Crystal; Symmetry; System; Method; Remark; Result; experimental value
Mg2SSn2Te3; Pmmm, orthorhombic; -; PET-MAD-S 1.6 (machine-learned potential); without LO-TO splitting; highest-frequency Γ mode without LO–TO splitting 238 cm^-1; -
GaInSeTe; R3m, rhombohedral; -; PET-OMAD-S+D3(BJ) (machine-learned potential); -; atomic volume 27.6 Å^3/atom; -
Ag2CeMg4Pt; R-3m, rhombohedral; -1.5% uniaxial strain along [11-20], other dimensions held; GGA-PBEsol; doubtful; mean density of states in a window of roughly ±0.2 eV centred on EF 1.565 states/eV per atom; -
ordered CrP0.5As0.5; P-6m2, hexagonal; at 6 GPa; GGA-PBE; -; total magnetic moment per atom 0.97 μB/atom; -
wurtzite HgTe; P63mc, hexagonal; -; GGA-PBEsol; -; "ρ 7.867 g/cm³; avg. NN distance rNN 2.821 Å; unit-cell parameter a 4.602 Å; c 7.553 Å; mean distance between the mercury site and the 4 closest atoms 2.823 Å"; HgTe (cubic, F-43m): density 8120 kg/m³
AsGaInSb; R3m, rhombohedral; -1% biaxial strain in the (0001) plane; LDA; -; out-of-plane strain normal to (0001) 0.638 %; -
A15 AuNb3; -; -; GGA-PBE; without LO-TO splitting; highest-frequency Γ mode without LO–TO splitting 215 cm^-1; -
epsilon-MoO3; -; +0.8% uniaxial strain along [010]; optB88-vdW; -; theoretical direct band gap 2.643 eV; MoO3 (orthorhombic alpha-MoO3, Pnma): smallest direct gap 3.2 eV (nanostructure, diffuse reflectance spectroscopy)
B20 NiSi; P213, cubic; -; r²SCAN; -; K0 204 GPa; bulk modulus 161 GPa (powder, diamond anvil cell XRD at room temperature)
GaInSSe; Pm, monoclinic; -; SevenNet-l3i5+D3(BJ) (machine-learned potential); -; K0 33 GPa; -
GeSi2; P3m1, trigonal; -; PET-OMAD-S (machine-learned potential); -; formation enthalpy 0.01 eV atom⁻¹; -
AlBNSb; P-6m2, hexagonal; on the lattice of AlBNAs; LDA; -; lowest q = 0 optical phonon frequency ν_opt (minus sign if imaginary) -365.0 cm^-1; -
PbSiZr2; Pmn21, orthorhombic; -; PET-MAD-S 1.6 (machine-learned potential); without LO-TO splitting; highest-frequency Γ mode without LO–TO splitting 344 cm^-1; -
Ba2YTaO6; Fm-3m; -; PET-OMAD-S (machine-learned potential); -; K0 143 GPa; bulk modulus 157 GPa (powder, synchrotron X-ray diffraction in a diamond anvil cell)
AuInO2; P63/mmc, hexagonal; -1.2% uniaxial strain along [11-20]; GGA-PBEsol; -; "strain energy per atom 0.912 meV atom⁻¹; uniaxial stress σ (positive in tension) -1.461 GPa"; -
AuInCo4Se8; F-43m; -; MACE-MPA-0 (machine-learned potential); -; K0 80 GPa; -
Ge5Se6Sn; Pm, monoclinic; -; GGA-PBEsol; -; mean distance between the selenium site and the 6 closest atoms 2.846 Å; -
α-OSn; P4/nmm, tetragonal; +1.5% biaxial strain in the (001) plane; optB88-vdW; "doubtful: the pseudopotential, basis or grid may have caused an error; without LO-TO splitting"; highest-frequency Γ mode without LO–TO splitting 533 cm^-1; -
MgO6Sn5; P4mm, tetragonal; +1.2% biaxial strain in the (001) plane; HSE06@PBE; -; theoretical direct band gap 2.175 eV; -
B2FeNi; Amm2, orthorhombic; -1.5% uniaxial strain along [100]; GGA-PBE; -; "unit-cell parameter a 2.951 Å; b-axis length 2.933 Å; c 7.375 Å; ρ 7.086 g/cm³; avg. NN distance rNN 1.958 Å; shortest bond length from Fe to its first coordination sphere 2.121 Å"; -
2H-Se2W; -; -; GW (G₀W₀@PBE); -; theoretical electronic band gap 1.22 eV; band gap 1.2 eV (indirect)
C2CuFeO6; R-3, rhombohedral; -2.25% biaxial strain in the (0001) plane, other dimensions held; GGA-PBE; -; "avg. NN distance rNN 1.454 Å; shortest bond length from Fe to its first coordination sphere 2.059 Å; longest Fe bond length in the first coordination shell 2.059 Å"; -
ordered PbS0.25Te0.75; Pm, monoclinic; -; GGA-PBEsol; -; formation enthalpy -0.39 eV atom⁻¹; -
MgSSeZn; P3m1, trigonal; -; GGA-PBE; -; atomic volume 23.4 Å^3/atom; -